At the LDA level, L12 AuCu3 [Pm-3m, No. 221] shows a bulk elastic modulus of 191 GPa. In experiments on it, the bulk modulus is 152 GPa.
According to r2SCAN+D3, NaClO3 [P213, No. 198] has a bulk elastic modulus of 34 GPa. In the lab, it shows a bulk modulus of 25.6 GPa (298 K, adiabatic).
At the rev-vdW-DF2 level, FeOCl [Pmmn] shows a bulk elastic modulus of 39 GPa. In the lab, it shows a bulk modulus of 45 GPa (FeOCl type, 6 K, XRD equation of state).
According to r2SCAN+rVV10, Reuss's bound, as under hydrostatic pressure, orthorhombic VInO4 has a bulk elastic modulus of 80 GPa. Measurements on it find a bulk modulus of 69 GPa (CrVO4-type).
According to r2SCAN+rVV10, KAl3S2O14H6 [R-3m, No. 166] has a bulk elastic modulus of 72 GPa.
According to OFR2, CsCl-type TlBr has a bulk elastic modulus of 27 GPa. When it is measured, the bulk modulus is 22.25 GPa (CsCl type, single crystal, 298 K, adiabatic, ultrasonic pulse).
According to PBE+D3, fluorite CeO2 has a bulk elastic modulus of 181 GPa. Measurements on it find a bulk modulus of 230 GPa (fluorite).
According to PET-MAD, Reuss's bound at 300 K, on a structure that the potential relaxed and DFT didn't, L12 ScAl3 [Pm-3m] has a bulk elastic modulus of 78 GPa. In experiments on it, the bulk modulus is 99 GPa (L1_2, 298 K).
At the HSE06 level, antifluorite SnMg2 shows a bulk elastic modulus of 46 GPa. In the lab, it shows a bulk modulus of 41.66 GPa (298 K, adiabatic).
At the LDA level, Ni2LuB2C [I4/mmm, No. 139] shows a bulk elastic modulus of 223 GPa.
At the r2SCAN level, orthorhombic KCN [Pmmn, No. 59] shows a bulk elastic modulus of 18 GPa. In the lab, KCN (cubic, Fm-3m) shows a bulk modulus of 14.3 GPa (single crystal, 298 K, derived from single-crystal elastic constants).
According to rVV10, TiBi12O20 [I23, No. 197] has a bulk elastic modulus of 59 GPa.
At the HSE06 level, B2 CsI shows a bulk elastic modulus of 10 GPa. Measurements on it find a bulk modulus of 11.9 GPa (CsCl structure, from equation-of-state fit, high-pressure X-ray diffraction).
At the PBE0 level, pyrope garnet Al2Mg3Si3O12 shows a bulk elastic modulus of 173 GPa. Measurements on it find a bulk modulus of 173 GPa (pyrope).
At the HSE06+D3 level, perovskite NiKF3 shows a bulk elastic modulus of 88 GPa. Measurements on it find a bulk modulus of 85 GPa (from the measured elastic constants of Rousseau et al. 1974).
At the r2SCAN0 level, Bi2PbS4 [Pnma, No. 62] (remark: it relaxed far from the starting structure) shows a bulk elastic modulus of 29 GPa. When it is measured, the bulk modulus is 43.9 GPa (galenobismutite, single crystal, single-crystal X-ray diffraction).
At the PBE+U level, Ca2Fe2O5 [Pnma] shows a bulk elastic modulus of 122 GPa.
According to vdW-DF2, hcp Os has a bulk elastic modulus of 322 GPa. When it is measured, the bulk modulus is 418 GPa (hcp).
According to AM05, K2HgC4N4 [Fd-3m, No. 227] has a bulk elastic modulus of 14 GPa.
According to BLYP, α-Hf has a bulk elastic modulus of 102 GPa. Experimentally, it has a bulk modulus of 108.5 GPa (Voigt-Reuss-Hill average from elastic constants).
According to r2SCAN0, Mo2N [I41/amd] has a bulk elastic modulus of 354 GPa. When Mo2N (phase not stated) is measured, the bulk modulus is 301 GPa.
According to SCAN, scheelite-type PbWO4 [I41/a] has a bulk elastic modulus of 80 GPa. In experiments on PbWO4 (I41/a), the bulk modulus is 66 GPa (powder, equation of state fitted to measured pressure-volume data).
According to optB88-vdW, α-BiB3O6 [C2, No. 5] has a bulk elastic modulus of 49 GPa. As measured, it has a bulk modulus of 38 GPa (high-pressure powder XRD).
According to PBE+U, Reuss's bound, as under hydrostatic pressure, layered CoLiO2 [R-3m, No. 166] has a bulk elastic modulus of 142 GPa. Experiment gives it a bulk modulus of 141 GPa (layered rhombohedral (O3), powder, 300 K, high-pressure synchrotron XRD).
According to r2SCAN, Reuss's bound, as under hydrostatic pressure, TlSe-type InTlSe2 has a bulk elastic modulus of 27 GPa.
At the revPBE+D3 level, Ni3Ce7 [P63mc, No. 186] (remark: it relaxed far from the starting structure) shows a bulk elastic modulus of 58 GPa. Measurements on it find a bulk modulus of 24.6 GPa (298 K, isothermal).
At the AM05 level, antifluorite Be2B [Fm-3m, No. 225] shows a bulk elastic modulus of 150 GPa. When it is measured, the bulk modulus is 126 GPa (ceramic, ultrasonic velocity).
According to optB86b-vdW, tetragonal WSi2 [I4/mmm, No. 139] has a bulk elastic modulus of 221 GPa. Experiment gives WSi2 (I4/mmm) a bulk modulus of 222 GPa.
At the r2SCANh level, Ti2SnC MAX phase [P63/mmc] shows a bulk elastic modulus of 148 GPa. In experiments on Ti2SnC (P63/mmc), the bulk modulus is 152 GPa (211 MAX phase, hexagonal, powder, 300 K, high-pressure synchrotron XRD in DAC).
At the optB88-vdW level, NASICON-type RbTi2P3O12 shows a bulk elastic modulus of 118 GPa. In experiments on RbTi2P3O12 (R-3c), the bulk modulus is 104 GPa (R-3c, single crystal, high-pressure single-crystal XRD).
At the HSE06 level, body-centered cubic Nb shows a bulk elastic modulus of 182 GPa. As measured, it has a bulk modulus of 169 GPa (bcc).
According to r2SCAN, BN [F-43m, No. 216] has a bulk elastic modulus of 392 GPa. Measurements on it find a bulk modulus of 398.6 GPa (c-BN).